First-principles data

compound	symmetry	system	theory	remark	ΔE$_{f}$ [eV per atom]	experiment
CeRhNiSnSb	P4/nmm	-	PET-OMat-S (machine-learned potential)	-	-0.68	-
Co$_{5}$NiGe$_{4}$	Pm	-	r2SCAN	doubtful: it includes the strain energy of another functional's geometry	-0.04	-
gamma-titanium aluminide	-	-	LDA	-	-0.45	formation enthalpy = -72.7 kJ/mol
Pd$_{3}$Au$_{2}$Ga$_{2}$	C2/m	-	PET-OMAD-S (machine-learned potential)	-	-0.42	-
Zn$_{2}$PtO$_{4}$	Imma	Imma order with 46% unlike pairs	PBEsol	-	-0.85	-
ZrVFe$_{3}$Co	R3m	-	PBEsol	doubtful	-0.18	-
gallium(II) sulfide	P6$_{3}$/mmc	started as wurtzite	PET-OMat-S (machine-learned potential)	-	-0.34	GaS (hexagonal, P63/mmc): formation enthalpy = -209.2 kJ/mol (298 K)
Mg$_{2}$Hf$_{2}$Zr	I4/mmm	-	PET-OMat-S (machine-learned potential)	-	0.03	-
UAgP$_{2}$	I4/mmm	-	PET-OMat-S (machine-learned potential)	-	-0.54	-
PoSe$_{2}$	C2/m	-	HSE06+D3(BJ)	-	-0.06	-
Ru$_{6}$Ga$_{5}$Sn	Cmmm	-	PBEsol	-	-0.26	-
AuCd$_{4}$	I4/m	-	SevenNet-l3i5 (machine-learned potential)	-	-0.09	-
Ca$_{2}$GdIn$_{9}$	I4/mmm	-	r2SCAN	-	-0.44	-
ZnSiO3	R3c	-	RPA@r²SCAN	doubtful: it includes the strain energy of another functional's geometry	-2.35	ZnSiO3 (phase not stated): formation enthalpy = -1260 kJ/mol (298 K)
Ca2LaPt2PdCd3	Amm2	-	r2SCAN	-	-0.81	-
IrGe	Pnma	-	vdW-DF2	-	-0.19	formation enthalpy = -66.21 kJ/mol (direct synthesis calorimetry)
RbLi₃Ga₄H₄	Pm	-	PET-OMAD-S (machine-learned potential)	-	-0.19	-
Pd$_{2}$GeSi	Pmc2$_{1}$	-	PBEsol	-	-0.55	-
WSTe	Aem2	-	rev-vdW-DF2	-	-0.25	-
yttrium(III) sulfide	Ia-3	-	MACE-MPA-0 (machine-learned potential)	-	-2.10	Y2S3 (P21/m): formation enthalpy = -1180 kJ/mol, or -2.446 eV/atom (298 K)
B2 MoW	Pm-3m	-	PET-OMat-S (machine-learned potential)	-	-0.01	-
Pb$_{3}$Sc$_{4}$O$_{9}$	R3	-	SevenNet-0+D3(BJ) (machine-learned potential)	-	-2.66	-
triple perovskite barium cobalt tantalate	-	-	r2SCAN	-	-3.06	-
Ac$_{2}$NOCl	P3m1	-	SevenNet-l3i5 (machine-learned potential)	-	-2.37	-